Computed values

According to DFT-PBEsol, InAlB₄N₆ (space group #8) has a calculated band gap Eg of 2.96 eV. According to DFT-PBE, the (001) surface of ZrSnO4 (space group I41/amd) (5.2 Å film) has a calculated band gap Eg of 0.00 eV. At the hybrid DFT (HSE06) level, 1T-chromium ditelluride shows a calculated band gap Eg of 0.00 eV. According to DFT-PBEsol, ordered ZnS₀.₅Se₀.₅ (space group #156) has a calculated band gap Eg of 1.47 eV. At the DFT-PBE level, the (001) surface of Fe2TeO6 (space group P42/mnm) (13.4 Å film) (remark: not the ground state) shows a calculated band gap Eg of 0.00 eV. At the PBE0@PBE level, a (100) slab of byströmite (magnesium antimonate) (d_slab = 4.7 Å) shows a calculated band gap Eg of 4.22 eV. As measured, bulk MgSb2O6 (P42/mnm) has an optical gap of 4.3 eV (powder, optical). According to DFT-PBEsol, cubic perovskite strontium ferrate(IV) (space group #221) has a calculated band gap Eg of 0.00 eV. Measurements on SrFeO3 (Pm-3m) find a band gap of 0.0 eV (film, ellipsometry). At the GW (G0W0@PBE) level, ordered Al₀.₅Ga₀.₅N (space group #8) shows a calculated band gap Eg of 4.16 eV. At the DFT (r2SCAN) level, the (10-10) surface of YPtGa (space group P-62m) (18.9 Å film) shows a calculated band gap Eg of 0.00 eV. According to HSEsol, a (110) surface slab of ZnS (zinc sulphide) (approx. thickness 10 Å, Te instead of the outermost S) has a calculated band gap Eg of 1.98 eV. At the DFT-PBE level, CuHfZr (space group C2/m) shows a calculated band gap Eg of 0.00 eV. According to DFT (LDA), a (001) slab of C (carbon) (space group #206) (8.9 Å film with H-terminated surfaces) (remark: doubtful) has a calculated band gap Eg of 3.50 eV. Experimentally, bulk C (diamond, Fd-3m) has a band gap of 5.45 eV. According to GW (G0W0@PBE), ordered Hf₀.₅Zr₀.₅O₂ (space group #88) has a calculated band gap Eg of 5.88 eV. According to DFT-PBEsol, a (112̄0) slab of AgHf₂N₃ (space group #166) (d_slab = 4.9 Å) has a calculated band gap Eg of 0.24 eV. According to DFT-PBEsol, a (110) surface slab of Ti₂HgSn (film thickness ca. 7 Å, Miller indices {101} referred to the underlying tetragonal lattice) has a calculated band gap Eg of 0.00 eV. At the AM05 level, a (112̄0) slab of ordered HgS₀.₅Te₀.₅ (space group #160) (d_slab = 8.8 Å) shows a calculated band gap Eg of 0.99 eV. At the DFT (r2SCAN) level, a (010) slab of MgCd₂C₃N₆ (space group #12) (d_slab = 15.5 Å) shows a calculated band gap Eg of 2.62 eV. At the HSEsol level, a two-dimensional crystal of GeCrTe₃ (space group #148) (2 layers thick) shows a calculated band gap Eg of 0.93 eV. In the lab, bulk GeCrTe3 (R-3) shows a band gap of 0.6 eV (indirect, approximate). According to DFT-PBEsol, a (010) slab of Ta₂O₅ (tantala) (space group #59) (d_slab = 13.1 Å) has a calculated band gap Eg of 0.86 eV. In experiments on bulk Ta2O5 (phase not stated), the band gap is 4.0 eV (approximate). At the DFT-PBEsol level, Ba₂ZrSnO₆ (space group #123) shows a calculated band gap Eg of 2.25 eV. When BaZr0.5Sn0.5O3 (alloy, Pm-3m) is measured, the band gap is 4.2 eV (UV-vis diffuse reflectance at room temperature). At the PBE+D3 level, BaAu₂O₄ (space group #88) shows a calculated band gap Eg of 1.42 eV. According to r2SCAN+rVV10, Ag (elemental silver) (space group #225) has a calculated band gap Eg of 0.00 eV. Experiment gives Ag (Fm-3m) a band gap of 0 eV (a metal, no gap). At the hybrid DFT (HSE06) level, a (112̄0) slab of Zn₂AsBr (space group #160) (d_slab = 6.1 Å) shows a calculated band gap Eg of 2.32 eV. According to PBE+D3, a (112̄0) slab of Li₃Sb (lithium antimonide) (space group #194) (d_slab = 9.1 Å) has a calculated band gap Eg of 0.70 eV. Measurements on Li3Sb (hexagonal, P63/mmc) find a band gap of 1.0 eV (n-type). According to DFT (r2SCAN), Sc2GeSiO7 (space group Cm) has a calculated band gap Eg of 5.04 eV. According to DFT (r2SCAN), AgAlSSe (space group Cc) has a calculated band gap Eg of 2.06 eV. According to DFT (r2SCAN), ScZnGaO₄ (space group #160) has a calculated band gap Eg of 2.22 eV. At the DFT-PBE level, α-TiPd shows a calculated band gap Eg of 0.00 eV. According to DFT (r2SCAN), a (112̄0) slab of CoPd (space group #187) (d_slab = 8.0 Å) has a calculated band gap Eg of 0.00 eV. Measurements on bulk Pd0.5Co0.5 (alloy) find a band gap of 0 eV (metallic, no gap). According to HSE06@PBE, SiGe3 (space group R3m) has a calculated band gap Eg of 0.75 eV. At the DFT (r2SCAN) level, a (111) surface slab of Ir₂P (diiridium phosphide) (approx. thickness 10 Å, Ru instead of the outermost Ir) shows a calculated band gap Eg of 0.00 eV. At the DFT-PBEsol level, a (112̄0) slab of Co₂NiSi₆ (space group #164) (d_slab = 3.8 Å) shows a calculated band gap Eg of 0.00 eV.